Simulation summary

Calculations on the Xe_{i}⁰ defect in Ac3O4I (space group P4/mmm) (32 atoms per supercell) with r²SCAN+D3(BJ) yield a calculated maximum bandgap in the neighbourhood of the Fermi energy of 3.265 eV and a calculated ε(lowest unoccupied) − ε(highest occupied) of 3.265 eV.
With evGW0@r²SCAN, we obtain for Ag substituting for Mg in MgAl2O4 (space group Cmcm) (1 in 10) (remark: doubtful) a calculated maximum bandgap in the neighbourhood of the Fermi energy of 3.659 eV.
Experiment gives undoped CdSiP2 (I-42d) a band gap of 2.25 eV. With GGA-PBEsol, we obtain for the Zn_{Si} defect in chalcopyrite CdSiP2 (substituted fraction x = 1/8) a calculated maximum bandgap in the neighbourhood of the Fermi energy of 1.294 eV and a calculated ε(lowest unoccupied) − ε(highest occupied) of 0.000 eV.
When undoped SrO (Fm-3m) is measured, the band gap is 5.77 eV. With HSE, we obtain for the Se_{O} defect in rocksalt SrO (space group Fm-3m) (substituted fraction x = 1/16) a calculated maximum bandgap in the neighbourhood of the Fermi energy of 4.354 eV and a calculated ε(lowest unoccupied) − ε(highest occupied) of 4.354 eV.
Calculations on a neutral Pb-on-S antisite (site 2 of 3) in Pb5CdS6 (space group P-3m1) (36-atom cell) with HSE yield a calculated maximum bandgap in the neighbourhood of the Fermi energy of 0.240 eV, a calculated ε(lowest unoccupied) − ε(highest occupied) of 0.000 eV, a net spin magnetization integrated over the cell of 2 μ_B and a largest on-site spin moment of 0.529 μ_B.
With LDA, we obtain for the As_{S} defect (site 6 of 7) in MgCd2Zn4S7 (space group Cm) (substituted fraction x = 1/14) a calculated maximum bandgap in the neighbourhood of the Fermi energy of 1.115 eV and a calculated ε(lowest unoccupied) − ε(highest occupied) of 0.000 eV.
Calculations on the Se_{i}⁰ defect in Pb4SSe3 (space group Pmm2) (32 atoms per supercell) with HSE yield a calculated maximum bandgap in the neighbourhood of the Fermi energy of 0.628 eV and a calculated ε(lowest unoccupied) − ε(highest occupied) of 0.628 eV.
Calculations on the Va_{Br}⁰ defect in K4H2ClBr (space group P2/m) (32 atoms per supercell) with r²SCAN+D3(BJ)-ATM yield a calculated maximum bandgap in the neighbourhood of the Fermi energy of 2.603 eV and a calculated ε(lowest unoccupied) − ε(highest occupied) of 0.698 eV.
Calculations on the I_{i}⁰ defect in Tl3In2I5 (space group C2/m) (30 atoms per supercell) with HSE yield a calculated maximum bandgap in the neighbourhood of the Fermi energy of 2.286 eV and a calculated ε(lowest unoccupied) − ε(highest occupied) of 0.000 eV.
In the lab, undoped CdI2 (phase not stated) shows a band gap of 3.1 eV (bulk). Calculations on the S_{I} defect (site 2 of 8) in 8H-CdI2 (space group P3m1) (substituted fraction x = 1/24) with HSE06+D3(BJ) yield a calculated maximum bandgap in the neighbourhood of the Fermi energy of 2.058 eV, a calculated ε(lowest unoccupied) − ε(highest occupied) of 1.000 eV, a net spin magnetization integrated over the cell of 1 μ_B and a largest on-site spin moment of 0.631 μ_B.
With HSE, we obtain for the Cl_{F} defect (site 1 of 2) in In2TiF6 (space group C2/m) (substituted fraction x = 1/18) a calculated maximum bandgap in the neighbourhood of the Fermi energy of 2.246 eV and a calculated ε(lowest unoccupied) − ε(highest occupied) of 2.246 eV.
With B1WC, we obtain for Ba2RuInO6 (space group Fm-3m) (remark: not the ground state) a calculated maximum bandgap in the neighbourhood of the Fermi energy of 2.038 eV, a calculated ε(lowest unoccupied) − ε(highest occupied) of 2.038 eV and a largest on-site spin moment of 2.027 μ_B.
With DSH, we obtain for WMo3Se7Te (space group P3m1) a calculated maximum bandgap in the neighbourhood of the Fermi energy of 1.037 eV and a calculated ε(lowest unoccupied) − ε(highest occupied) of 1.037 eV.
In the lab, AgAlS2 (I-42d) shows a band gap of 3.13 eV (single crystal, room-temperature gap). Calculations on chalcopyrite AgAlS2 with HSE yield a calculated maximum bandgap in the neighbourhood of the Fermi energy of 3.155 eV and a calculated ε(lowest unoccupied) − ε(highest occupied) of 3.155 eV.
Calculations on ZnIn5As5Sb (space group C2) (pair in the close arrangement) with HSE yield a calculated maximum bandgap in the neighbourhood of the Fermi energy of 0.238 eV and a calculated ε(lowest unoccupied) − ε(highest occupied) of 0.000 eV.
Experimentally, undoped CdSnP2 (I-42d) has a band gap of 1.17 eV. Calculations on the Ge_{Sn} defect in CdSnP2 chalcopyrite (substituted fraction x = 1/10) with r²SCAN yield a calculated maximum bandgap in the neighbourhood of the Fermi energy of 0.818 eV and a calculated ε(lowest unoccupied) − ε(highest occupied) of 0.818 eV.
As measured, undoped AgAlTe2 (chalcopyrite, I-42d) has a band gap of 2.35 eV. Calculations on the Lu_{Ag} defect in chalcopyrite AgAlTe2 (substituted fraction x = 1/10) with DD-RSH-CAM (remark: doubtful: the k-mesh, or the interpolation on it, may be too coarse) yield a calculated maximum bandgap in the neighbourhood of the Fermi energy of 1.793 eV, a net spin magnetization integrated over the cell of 0.000 μ_B and a largest on-site spin moment of 0.000 μ_B.
Calculations on LaSc3O6 (space group R3) with HSE yield a calculated maximum bandgap in the neighbourhood of the Fermi energy of 6.062 eV and a calculated ε(lowest unoccupied) − ε(highest occupied) of 6.062 eV.
Calculations on the Va_{O}⁰ defect (site 2 of 3) in SnGe3O8 (space group C2/m) (36 atoms per supercell) with HSE yield a calculated maximum bandgap in the neighbourhood of the Fermi energy of 2.892 eV and a calculated ε(lowest unoccupied) − ε(highest occupied) of 2.892 eV.
With HSE, we obtain for the Va_{F}⁰ defect (5-fold site) in Cs2AgF5 (space group P4/mmm) (32 atoms per supercell) a calculated maximum bandgap in the neighbourhood of the Fermi energy of 2.582 eV, a calculated ε(lowest unoccupied) − ε(highest occupied) of 1.492 eV, a net spin magnetization integrated over the cell of 1 μ_B and a largest on-site spin moment of 0.594 μ_B.
Calculations on the Bi_{As} defect in CsH6AsC2Se2 (space group C2/c) (substituted fraction x = 1/4) with HSE yield a calculated maximum bandgap in the neighbourhood of the Fermi energy of 2.733 eV and a calculated ε(lowest unoccupied) − ε(highest occupied) of 2.733 eV.
Calculations on RaPdO3 (space group P6_3mc) with GGA-PBEsol yield a calculated maximum bandgap in the neighbourhood of the Fermi energy of 1.486 eV and a calculated ε(lowest unoccupied) − ε(highest occupied) of 1.486 eV.
With r²SCAN+rVV10, we obtain for the Nb_{La}⁰ defect in Ba2LaNbO6 (space group P2_1/c) (40 atoms per supercell) (remark: doubtful: the moment doesn't fit the electron count, so bands are partly filled on this k-mesh) a calculated maximum bandgap in the neighbourhood of the Fermi energy of 2.605 eV and a calculated ε(lowest unoccupied) − ε(highest occupied) of 0.000 eV.
Calculations on Y2CSe (space group P6_3/mmc) with HSE yield a calculated maximum bandgap in the neighbourhood of the Fermi energy of 0.540 eV and a calculated ε(lowest unoccupied) − ε(highest occupied) of 0.540 eV.
With HSE, we obtain for HgMnF6 (space group R-3) a calculated maximum bandgap in the neighbourhood of the Fermi energy of 4.301 eV, a calculated ε(lowest unoccupied) − ε(highest occupied) of 4.301 eV and a largest on-site spin moment of 2.887 μ_B.
Calculations on AgSe3I (space group Pmna) with HSE yield a calculated maximum bandgap in the neighbourhood of the Fermi energy of 2.491 eV and a calculated ε(lowest unoccupied) − ε(highest occupied) of 2.491 eV.
With r²SCAN0, we obtain for the Va_{Se}⁰ defect in PbSe2 (space group Pnnm) (24 atoms per supercell) a calculated maximum bandgap in the neighbourhood of the Fermi energy of 1.826 eV and a calculated ε(lowest unoccupied) − ε(highest occupied) of 1.826 eV.
Calculations on InGa2AlP4 (space group I-4) with r²SCAN+D3(BJ) yield a calculated maximum bandgap in the neighbourhood of the Fermi energy of 1.930 eV and a calculated ε(lowest unoccupied) − ε(highest occupied) of 1.930 eV.
With r²SCAN+D3(BJ), we obtain for MgSnO2 (space group Aem2) a calculated maximum bandgap in the neighbourhood of the Fermi energy of 1.709 eV and a calculated ε(lowest unoccupied) − ε(highest occupied) of 1.709 eV.
With PBEsol0, we obtain for Ga4AlAs4Sb (space group R3m) a calculated maximum bandgap in the neighbourhood of the Fermi energy of 1.079 eV and a calculated ε(lowest unoccupied) − ε(highest occupied) of 1.079 eV.
With AM05, we obtain for the Co_{i}⁰ defect in half-Heusler NbCoGe (48 atoms per supercell) (remark: doubtful: the moment doesn't fit the electron count, so bands are partly filled on this k-mesh) a calculated maximum bandgap in the neighbourhood of the Fermi energy of 0.444 eV and a calculated ε(lowest unoccupied) − ε(highest occupied) of 0.000 eV.
With HSE, we obtain for Tl2Cu2SnSe4 (space group Fmm2) a calculated maximum bandgap in the neighbourhood of the Fermi energy of 0.871 eV and a calculated ε(lowest unoccupied) − ε(highest occupied) of 0.871 eV.